DFT results

compound; space group; system; functional; remark; result; expt.
ordered GaP₀.₅As₀.₅; P3m1; (0001) plane strained biaxially by +3%; r²SCAN; -; atomic volume 22.5 Å³/atom; -
TiW; Cmmm; +0.8% biaxial strain in the (010) plane; MACE-MPA-0 (machine-learned potential); -; "E_strained − E_unstrained 1.566 meV per atom; average in-plane stress (tensile positive) 1.925 GPa"; -
Ga2AlN3; I-4m2; +3% shear strain between [100] and [001]; GGA-PBEsol; -; "E_strained − E_unstrained 4.964 meV per atom; shear stress σ_s 4.793 GPa"; -
kyawthuite (bismuth antimonate); -; strained +3.6% in shear between [010] and [001]; PBE+D3(BJ); doubtful; hole effective mass m_h* harmonically averaged over directions 3.062 m_0; -
ZrGeSi2O8; Cmm2; -; HSE; -; theoretical minimum direct band gap 4.338 eV; -
MgZnNF; P6̄m2; -; GGA-PBEsol; -; atomic volume 11.9 Å³/atom; -
FeGa3; P42/mnm; +1.2% biaxial strain in the (001) plane; r²SCAN; -; "E_strained − E_unstrained 2.800 meV per atom; average in-plane stress (tensile positive) 2.397 GPa"; -
SrGa₂ZrO₆; R32; -; GGA-PBE; -; theoretical E_g 3.26 eV; -
NiCu2Al; F-43m; -; r²SCAN; -; atomic volume 11.7 Å³/atom; -
ordered PbSe₀.₂₅Te₀.₇₅; R3̄m; uniaxial [112̄0] strain of +3%, laterally clamped; GFN1-xTB (tight binding); -; "E_strained − E_unstrained 12.82 meV per atom; stress along the uniaxial loading direction (positive for tension) 4.630 GPa"; -
LaBiAl₂O₆; P4₂/mcm; at p = 8 GPa; GGA-PBEsol; -; atomic volume 10.3 Å³/atom; -
CsPbBr₂I; Amm2; -; PET-OMAD-S+D3(BJ) (machine-learned potential); -; frequency of the lowest Γ-point optical mode (negative values denote imaginary frequencies) -27.88 cm⁻¹; -
Sn3Pb2Si; Cm; -; PET-OMat-S (machine-learned potential); -; E_form 0.19 eV per atom; -
ordered W₀.₂₅Mo₀.₇₅Te₂; Imm2; +1.2% strain applied along the [010] axis; rev-vdW-DF2; -; atomic volume 25.6 Å³/atom; -
TaCl₂I₂; Immm; -; PBE0@PBE; -; theoretical minimum direct band gap 2.641 eV; -
InGaAlAs₃; Pmm2; -; GGA-PBEsol; -; E_form -0.30 eV per atom; -
TiNb₃C₂N₂; P3m1; (0001) plane strained biaxially by +1%; rSCAN; -; density of electronic states g(E) within roughly 0.4 eV on either side of the Fermi level 0.490 states/eV per atom; -
bismuth manganite; R3m; -; GGA-PBEsol; -; magnetization M 0.80 μ_B/atom; BiMnO3 (monoclinic perovskite, C2/c): saturation moment per atom 0.72 μB
L10 PtMn; -; +3% strain applied along the [001] axis; r²SCAN; -; magnetization M 0.00 μ_B/atom; -
cadmium telluride; -; -; HSE06@PBE; -; theoretical E_g 1.44 eV; band gap 1.44 eV (β, 300 K)
Pt2GeSi; Pmn21; +2% biaxial strain in the (010) plane; GGA-PBEsol; -; atomic volume 15.8 Å³/atom; -
galena (lead(II) sulfide); -; (001) plane strained biaxially by +0.75%; PET-OMat-S (machine-learned potential); -; "E_strained − E_unstrained 1.185 meV per atom; average in-plane stress (tensile positive) 0.918 GPa"; -
GeSi2O6; C222; -; r²SCAN; -; conduction-band effective mass 0.54 m_0; -
ordered WSe₁.₇₅Te₀.₂₅; P3m1; (0001) plane strained biaxially by -4.5%; GGA-PBE; -; hole effective mass m_h* harmonically averaged over directions 0.606 m_0; -
ZrSn₂S₆; -; two-dimensional (2D) nanosheet; HSE06@PBE; -; theoretical E_g 1.90 eV; -
LaRu₃Si₂; P6/mmm; initial structure: P63/m; DFT-LDA; doubtful: it includes the strain energy of another functional's geometry; relative energy E_rel (reference: P6/mmm structure) 0.55 meV per atom; -
ordered Ba₀.₅Sr₀.₅TiO₃; P4/mmm; +1% strain applied along the [110] axis; GGA-PBE; -; conduction-band effective mass 0.60 m_0; -
InSbNi₂O₆; R3; -; r²SCAN; -; highest spin moment of any atom 1.600 μB; ordered moment 1.89 μB (trigonal corundum-related Ni3TeO6 type, for Ni, 1.7 K, neutron powder diffraction)
Ta₃VO₁₀; Pm; (100)-plane biaxial strain: +1.5%, cell clamped out of plane; GGA-PBEsol; without LO-TO splitting; top zone-centre optical mode 932 cm⁻¹; -
BaLi2Se2; I4/mmm; -; PET-OMat-S (machine-learned potential); -; E_form -1.55 eV per atom; -
ordered MgSn₀.₅Ge₀.₅O₃; R3; -; AM05; -; hole effective mass m_h* harmonically averaged over directions 2.048 m_0; -
In₄Ga₃P₆As; Cm; strained +3.38% in shear between [010] and [100]; HSE; -; theoretical minimum direct band gap 1.489 eV; -